AlTaO4 (space group Cmc21, No. 36), ε_biax = +0.75% in the (001) plane | DFT-PBEsol (remark: doubtful) | electron band mass 2.19 mₑ
FePtNi6 (space group Cmcm, No. 63) | EAM (force field) | K0 190 GPa
Pt2Cu2InAl (space group P-6m2, No. 187) | DFT-PBE | cell volume per atom 15 Å³ per atom
Ti3Co3GeSi2 (space group P-62m, No. 189), +2% uniaxial deformation along [1-100] | SCAN | electronic DOS in a window of about ±0.2 eV centered on the Fermi energy 0.542 states/eV per atom | electron spin polarization in an energy window around EF 8.81 % | highest spin magnetic moment among all atomic sites 0.553 μ_B
CuFeSeTe (space group Pmm2), -1.6% biaxial strain in the (001) plane | DFT (LDA) | highest spin magnetic moment among all atomic sites 2.788 μ_B
NaCoNbO4 (space group P4322, No. 95) | PBE+U | highest spin magnetic moment among all atomic sites 2.710 μ_B
Si5C3Ge2 (space group Imm2, No. 44), at a pressure of 6 GPa | DFT (LDA) | a-axis length 3.049 angstrom | b-axis length 3.543 angstrom | unit-cell edge length c 25.16 angstrom | theoretical density 3.931 g/cc | average nearest-neighbour interatomic distance 1.983 angstrom | shortest C–X distance (X in the first shell) 1.831 angstrom
ZrGeO4 (space group Cmmm, No. 65) | PET-OMat-S (machine-learned potential) | lowest ω_opt(Γ) (< 0 if imaginary) 100.2 1/cm
CsCl-type ScAl, ε_biax = -1.2% in the (001) plane | DFT-PBEsol | cell volume per atom 19 Å³ per atom
ordered Sc0.6In0.4N (space group R-3m, No. 166), -1.2% uniaxial deformation along [0001] | DFT-PBEsol | cell volume per atom 12 Å³ per atom
Nb3W3C2N4 (space group Cm), +2.25% biaxial strain in the (001) plane | DFT (r2SCAN) | electronic DOS in a window of about ±0.4 eV centered on the Fermi energy 0.160 states/eV per atom | mean in-plane stress σ∥ (positive = tensile) 14.91 GPa
TiHf2VO8 (space group Pmmm, No. 47) | DFT-PBE (remark: doubtful: it includes the strain energy of another functional's geometry) | ΔHf -3.1 eV/atom
ordered Si0.5Ge0.5 (space group I-4m2, No. 119), +1% uniaxial deformation along [110] | DFT-PBEsol (remark: without LO-TO splitting) | highest Γ-point phonon frequency 469 1/cm; vs measured: Si0.5Ge0.5 (diamond-type random alloy, Fd-3m): highest zone-centre phonon 490 cm⁻¹ (film, 300 K, Raman scattering)
K4PtNiH4 (space group P4/mmm), -3% uniaxial strain along [110] | MACE-MPA-0+D3(BJ) (machine-learned potential) | lowest ω_opt(Γ) (< 0 if imaginary) 31.74 1/cm
CdS (space group P63mc, No. 186), at a pressure of 3 GPa | Stillinger-Weber (force field) | cell volume per atom 24 Å³ per atom; vs measured: CdS (F-43m) at ambient pressure: volume 24.81 Å³/atom (diffraction)
W2MoS6, two-dimensional crystal | DFT-PBE | ionisation energy 5.8 eV
cubic K2ReBr6 | DFT-PBE (remark: not the ground state) | magnetic moment 0.3 μB per atom
HfPtS2Se2 (space group Pm), -3% uniaxial strain along [010] | r²SCAN+rVV10 | cell volume per atom 22 Å³ per atom
ordered Si0.5Ge0.25Sn0.25 (space group P-4m2, No. 115), ε_biax = -2% in the (001) plane | DFT-PBEsol | a-axis length 3.993 angstrom | unit-cell edge length c 5.876 angstrom | theoretical density 4.386 g/cc | average nearest-neighbour interatomic distance 2.448 angstrom | shortest Si–X distance (X in the first shell) 2.415 angstrom | longest center-to-vertex distance in the Si coordination polyhedron 2.547 angstrom
Hf2SnO6 (space group Immm, No. 71) | DFT (r2SCAN) | calculated smallest direct gap 2.418 eV
Ga3AlP3As (space group Cm) | GW (G0W0@PBE) | calculated smallest direct gap 2.294 eV
SiC (space group P3m1, No. 156) | DFT-PBE | cell volume per atom 10 Å³ per atom; vs measured: SiC (24-layer polytype, R3m): volume 10.37 Å³/atom (diffraction)
beta′-MgAg, (111) in-plane biaxial strain of +1.5%, no out-of-plane cell relaxation | vdW-DF-C09 | lowest ω_opt(Γ) (< 0 if imaginary) 197.4 1/cm
HfZrCN (space group P3m1, No. 156) | DFT-PBEsol | electronic DOS in a window of about ±0.2 eV centered on the Fermi energy 0.315 states/eV per atom | mean Fermi velocity ⟨vF⟩ 5.113 10⁵ m/s | arithmetic mean of the Voigt and Reuss shear moduli 158.6 GPa | modulus of elasticity (Hill average) 393.4 GPa | C11 483.9 GPa | C12 154.4 GPa